Crystal, Space group, System, Theory, Result, observed
FeOCl-type ZrNCl, -, -, DFT-HSE06, calculated min. direct gap 2.91 eV, "ZrNCl (R-3m): smallest direct gap 3.4 eV (at an unstated temperature, by optical absorption)"
SrTe3O8, "P42/m, #84", -, DFT-r2SCAN, calculated min. direct gap 3.03 eV, -
Y2PdAg, "Fm-3m, #225", (111)-oriented surface, DFT-r2SCAN, γ_surf 1.16 J/m^2, -
YVO4, I41/amd, -, r2SCAN+rVV10, ΔHf -3.33 eV atom⁻¹, -